First-principles data

Q: What does r²SCAN give for AlRhO2 (space group R-3m, #166)?
A: The B_0 is 230 GPa.

Task: estimate the LDA result for the (110) surface of La7Nb (space group Fm-3m).
Answer: work function Φ 3.1 eV

Task: estimate the r²SCAN result for AgMg8Cd7Te16 (space group Pm, #6).
Answer: atomic volume 34 Å^3/atom

Task: estimate the r2SCAN+rVV10 result for Ba7OTe6 (space group R-3, #148).
Answer: formation energy -2.1 eV atom⁻¹

Q: What does r²SCAN give for Ta2Te2O11 (space group Imm2, #44)?
A: The B_0 is 104 GPa.

Q: What does r²SCAN give for BeSiSb2 (space group I-42d, #122)?
A: The ε_∞ (r2SCAN) is 12.12.

Q: What does r2SCAN+U+rVV10 give for Cu15O16 (space group P-1, #2)?
A: The theoretical density is 6.18 g/cm3, the decomposition energy ΔE_d (compound minus competing phases) is 40 meV atom⁻¹ and the Fermi-level density of states is 0.07 per eV per atom.

Task: estimate the r²SCAN result for the (21-31) surface of Lu3As5O12 (space group R3).
Answer: surface energy γ 0.8 J m⁻²

Q: What does DD-r2SCANH with spin-orbit coupling give for W3MoS8 (space group P-6m2)?
A: The calculated bandgap is 1.3 eV.
In experiments on Mo0.25W0.75S2 (alloy, P63/mmc), the band gap is 2.27 eV (1 layer, 300 K, scanning tunnelling spectroscopy).

Task: estimate the r²SCAN result for InGaTa4Te4 (space group P2/m).
Answer: atomic volume 28 Å^3/atom

Task: estimate the r2SCAN0 result for BaY3Si8CN13 (space group P3).
Answer: atomic volume 12 Å^3/atom

Task: estimate the G0W0 with spin-orbit coupling result for Sc2O2Te (space group P21/m).
Answer: calculated bandgap 2.4 eV